Simulation summary

Compound & Space group & Theory & Volume [Å³ per atom] & expt. \\
\hline
MgZn3Se4 & P-43m & r2SCAN meta-GGA & 23.6 & - \\
Cu2V2O7 & P-1 & r2SCAN+U & 12.2 & volume = 12.24 Å³/atom (diffraction) \\
Dy$_3$CuSiS$_7$ & P6$_3$ & r2SCAN meta-GGA & 20.0 & - \\
Zr2TiN & P63/mmc & r2SCAN meta-GGA & 16.8 & - \\
scandium disilicide (ScSi$_2$) & Cmmm & r2SCAN meta-GGA & 16.9 & ScSi2 (P6/mmm): volume = 14.97 Å³/atom (diffraction) \\
Bi6O8S & R-3 & r2SCAN meta-GGA & 18.7 & - \\
Y2Sn3Sb & Amm2 & r2SCAN+rVV10 & 26.0 & - \\
Cu$_4$Zn$_3$Ga & P4/mmm & r2SCAN meta-GGA & 12.6 & - \\